Simulation summary

* NbMnN in I-4m2: MACE-MPA-0 (machine-learned potential) (remark: without LO-TO splitting) highest-frequency Γ mode without LO–TO splitting 634 cm^-1
* tetragonal La₂RuVO₆ in P4/mmm, #123, pressure: 5 GPa: GGA-PBE spin polarization ratio near the Fermi energy 63.39 %
* hexagonal YAlO₃, pressure: 4 GPa: r2SCAN meta-GGA density ρ 4.726 g/cm^3, average nearest-neighbor distance 1.917 Å, shortest Al nearest-neighbor distance 1.791 Å; vs expt.: YAlO3 (perovskite, Pnma) at ambient pressure: density = 5.35 g/cm³ (from unit-cell volume)
* monoclinic CoPtSi₂ in P2₁, #4: GGA-PBEsol E_form -0.5 eV per atom
* SnPtS₂Se₂, atomically thin sheet, biaxially strained in plane by +1.6%: PW91 IP 5.7 eV
* monoclinic ordered GeS₀.₅Se₀.₂₅Te₀.₂₅ in Pm, #6, +1% biaxial strain parallel to (001): rev-vdW-DF2 cell parameter a 4.513 Å, unit-cell edge length b 3.904 Å, lattice constant c 10.83 Å, density ρ 4.883 g/cm^3, average nearest-neighbor distance 2.533 Å, minimum first-shell distance around Ge 2.433 Å
* monoclinic Si₄C₃Ge in Pm, #6, +1% biaxial strain parallel to (001): PET-MAD-S 1.6 (machine-learned potential) mean atomic volume 13 Å^3/atom
* orthorhombic HfPtSi in Pnma, #62: GGA-PBEsol density ρ 14.09 g/cm^3, average nearest-neighbor distance 2.549 Å, cell parameter a 6.525 Å, unit-cell edge length b 3.869 Å, lattice constant c 7.502 Å, mean Hf-site bond distance (CN = 15) 3.020 Å; vs expt.: a = 6.549, b = 3.883, c = 7.506 Å (diffraction, on the paper's own axes)
* monoclinic ordered Si₀.₅Ge₀.₁₂₅Sn₀.₃₇₅ in Cm, #8, -4.5% biaxial strain parallel to (001): r2SCAN meta-GGA d_max from Sn to its first coordination shell 2.698 Å, strain component in the direction normal to (001) 3.656 %
* tetragonal NbP in I4₁md, #109, pressure: 5 GPa: MACE-MPA-0 (machine-learned potential) mean atomic volume 15 Å^3/atom
* Ba2Au3Bi3O8 in R32: GGA-PBE mean atomic volume 17 Å^3/atom
* hexagonal HfMo₂N₃ in P6̄m2, #187: GGA-PBEsol mean atomic volume 10 Å^3/atom